1. FePd2Ni6 (space group C2/m): PBEsol magnetic moment 0.82 μB per atom
2. tetragonal Al₂Fe₃Ti (space group P4/mmm, #123): r²SCAN magnetic moment 0.32 μB per atom
3. hexagonal CuUGe (space group P6̄m2, #187), (112̄0) slab, 4.1 Å film: r²SCAN magnetic moment 1.04 μB per atom
4. Ta2Fe3Co (space group P63/mmc), (10-10) surface, 12.2 Å film: LDA magnetic moment 0.87 μB per atom
5. Ti2VGe2 (space group P4/mbm), (100) surface, 9.8 Å film: r2SCAN+D3(BJ)-ATM magnetic moment 0.45 μB per atom
6. CdI2-type VBr₂ (space group P3̄m1, #164): r2SCAN+D3(BJ)+SOC (remark: not the ground state) magnetic moment 1.00 μB per atom
7. tetragonal CuCsF₃ (space group P4/mbm, #127), (100) slab, 6.4 Å film: EV93 magnetic moment 0.06 μB per atom
8. trigonal Co₂RhMo (space group P3m1, #156), (112̄0) slab, 6.6 Å film: SOGGA magnetic moment 0.86 μB per atom
9. tetragonal Co₂DyGe₂ (space group I4/mmm, #139): HSEsol magnetic moment 1.01 μB per atom
10. ZrMn6AlInSn4 (space group P-6m2): r²SCAN magnetic moment 1.58 μB per atom
11. tetragonal ordered CrFe₂Al₀.₅Ga₀.₅ (space group P4̄m2, #115): optPBE-vdW (remark: doubtful) magnetic moment 0.57 μB per atom
12. monoclinic PtPdCo₄Ni₂ (space group Pm, #6): PBEsol magnetic moment 1.08 μB per atom
13. orthorhombic Ni₄Pt₃Fe (space group Immm, #71), (010) slab, 7.5 Å film: PBEsol magnetic moment 0.86 μB per atom
14. Pt₂CoZr, slab model of the (100) surface, about 8 Å thick ({110} on the underlying tetragonal axes), with Ir for the outermost Co: HSE06 magnetic moment 0.24 μB per atom
15. Rh2Ni (space group P-3m1): HSE06 magnetic moment 0.44 μB per atom
16. monoclinic V₂Ga₂O₇ (space group C2/m, #12), (110) slab, 4.9 Å film: PBEsol magnetic moment 0.18 μB per atom
17. tetragonal Mn₄NbP₂ (space group P4₂/mnm, #136), (100) slab, 16.7 Å film: PBEsol (remark: doubtful) magnetic moment 0.28 μB per atom
18. tetragonal ZnCoY₂ (space group P4/mmm, #123), (110) slab, 9.6 Å film: r²SCAN magnetic moment 0.14 μB per atom
19. lukechangite-(Ce) (Ce₂Na₃C₄O₁₂F): PBEsol+SOC magnetic moment 0.08 μB per atom
20. cubic PtRhFeMg (space group F4̄3m, #216): HSE06 magnetic moment 1.25 μB per atom
21. orthorhombic NiFe₂ (space group Pnma, #62), (100) slab, 10.0 Å film: PBEsol magnetic moment 1.94 μB per atom
22. rhombohedral PdCo (space group R3̄m, #166), (101̄1) slab, 9.1 Å film: LDA magnetic moment 1.04 μB per atom
23. triclinic CrAlCa₂F₁₀ (space group P1̄, #2): PBEsol magnetic moment 0.21 μB per atom
24. tetrataenite (NiFe): r²SCAN magnetic moment 1.72 μB per atom; vs measured: NiFe (alloy, Fm-3m): saturation moment per atom 1.64 μB (magnetic induction)